DFT results

Task: estimate the GGA-PBEsol result for AgMgCl3 in P-31m, no. 162 (remark: without LO-TO splitting).
Answer: highest phonon wavenumber at q = 0 (without LO–TO splitting) 302 cm-1

Task: estimate the HSEsol result for Ni10Mg2As3P in C2, no. 5 (+1.5% biaxial strain in the (010) plane).
Answer: atomic volume 12.7 Å3/atom

Task: estimate the HSE06 result for Cu2CdSiS4 in Pmn21 (at 7.5 GPa).
Answer: atomic volume 17.9 Å3/atom
Experiment gives Cu2CdSiS4 (Pmn21) at ambient pressure a volume of 19.24 Å³/atom (diffraction).

Q: What does r²SCAN give for KH2OCl in Pmma, no. 51?
A: The bulk modulus B is 18 GPa.

Task: estimate the r²SCAN result for Al2Zn2FeMn3 in Fmmm, no. 69.
Answer: magnetic moment per atom 1.42 μB per atom

Q: What does GGA-PBEsol give for MnPbSb2O8 in Cmmm (remark: without LO-TO splitting)?
A: The highest phonon wavenumber at q = 0 (without LO–TO splitting) is 619 cm-1.

Q: What does HSE06 give for perovskite URbO3?
A: The theoretical band gap E_g is 3.40 eV.

Task: estimate the GGA-PBEsol result for CrLi2Cl4 in C2/m, no. 12.
Answer: theoretical band gap E_g 0.53 eV

Task: estimate the r²SCAN result for EuCuSF in P4/nmm (+2% uniaxial strain along [001], other dimensions held).
Answer: magnetic moment per atom 1.75 μB per atom

Task: estimate the rVV10 result for C11H24Cl6Ga2Te2 in P-1, no. 2.
Answer: CBM effective mass 1.78 m_e

Task: estimate the PET-OMat-S (machine-learned potential) result for Au7Ge in Fm-3m, no. 225.
Answer: atomic volume 18.1 Å3/atom

Task: estimate the LDA result for Al2NiS4 in C2/m, no. 12.
Answer: atomic volume 15.6 Å3/atom